SiO2 (C2/m): theory against experiment

Volume. In the lab it is 18.43 Å³/atom (298 K, diffraction), 19.57 Å³/atom (30 K, diffraction) and 20.42 Å³/atom (diffraction). Calculations give 19.05 Å³/atom with DFT (PBEsol), 18.87 Å³/atom with DFT (r2SCAN), 18.68 Å³/atom with r2SCAN+rVV10, 19.46 Å³/atom with rigid-ion Morse (force field), 19.29 Å³/atom with SevenNet-0 (machine-learned potential) and 18.88 Å³/atom with hybrid DFT (HSE06).